DFT results

GeMgO₆Y₂ (space group R-3, no. 148); GGA-PBEsol; mean atomic volume 10.9 Å³/atom
HfS₄Sc₂ (space group Cmmm, no. 65); HSE; mean atomic volume 19.5 Å³/atom
AuCa₂ (space group Cmce, no. 64), uniaxial strain ε = -1% along [100]; r2SCAN+SOC; mean atomic volume 34.0 Å³/atom
As₂BaCu₄ (space group Cmmm, no. 65), under 5 GPa; PET-OMAD-S (machine-learned potential); mean atomic volume 16.8 Å³/atom; vs experimental value: As2BaCu4 (R-3m) at ambient pressure: volume 18.09 Å³/atom (diffraction)
GePb2Si2C4Sn (space group P1), +1% uniaxial strain along [001]; PET-MAD-S 1.6 (machine-learned potential); mean atomic volume 16.4 Å³/atom
ordered Mg₀.₄Cd₀.₄Zn₀.₂Te (space group R3m, no. 160); PET-OMat-S (machine-learned potential); mean atomic volume 34.2 Å³/atom
Bi₂SeTe₂ (space group C2/m, no. 12); HSE06+D3(BJ); mean atomic volume 30.6 Å³/atom
AsBiSb₂Sc₄ (space group P2/m, no. 10), (001)-plane biaxial strain: -2.4%; r²SCAN; mean atomic volume 23.9 Å³/atom
AlIr (space group Pm, no. 6); MACE-MPA-0 (machine-learned potential); mean atomic volume 14.4 Å³/atom
YZrSn2 (space group Pm); GGA-PBEsol; mean atomic volume 24.3 Å³/atom
ordered InAs₀.₅P₀.₅ (space group Cm, no. 8); AM05; mean atomic volume 27.4 Å³/atom
ordered MgZn₀.₅Cd₀.₅In (space group P-4m2, no. 115); r²SCAN; mean atomic volume 23.3 Å³/atom
ordered Ta₀.₅Nb₃.₅Al₀.₅Ga₀.₅Ge (space group P1, no. 1); HSE; mean atomic volume 16.9 Å³/atom
BaPtTe (space group I4₁md, no. 109); WC; mean atomic volume 28.3 Å³/atom
AlSiS (space group R-3m), -0.75% biaxial strain in the (0001) plane; rev-vdW-DF2; mean atomic volume 21.4 Å³/atom
ordered Sc₀.₇₅Al₀.₂₅N (space group Pm-3m, no. 221); WC; mean atomic volume 10.6 Å³/atom
orthorhombic tridymite (O₂Si) (space group C222₁, no. 20), (100)-plane biaxial strain: -2%; r²SCAN; mean atomic volume 14.2 Å³/atom; vs experimental value: unstrained O2Si (C2221): volume 15.08 Å³/atom (diffraction)
ordered PdIn₀.₅Al₀.₅ (space group Fm-3m, no. 225); GGA-PBEsol; mean atomic volume 15.7 Å³/atom
CdF2 (space group P3m1); rVV10; mean atomic volume 14.0 Å³/atom; vs experimental value: CdF2 (Fm-3m): volume 13.03 Å³/atom (diffraction)
AlOSr₃ (space group Pm-3m, no. 221); vdW-DF-C09; mean atomic volume 26.7 Å³/atom
La3Bi6SbAs2 (space group C2/m); HSE; mean atomic volume 28.8 Å³/atom
Sr3Al2O6 (space group I4/mmm), +1.6% biaxial strain in the (001) plane; PET-OMAD-S+D3(BJ) (machine-learned potential); mean atomic volume 12.7 Å³/atom
Al₂CoGa (space group Cmcm, no. 63); BEEF-vdW; mean atomic volume 14.3 Å³/atom
BiS₂Tl (space group R-3m, no. 166); PET-OMat-S (machine-learned potential); mean atomic volume 27.7 Å³/atom; vs experimental value: volume 26.59 Å³/atom (295 K, diffraction)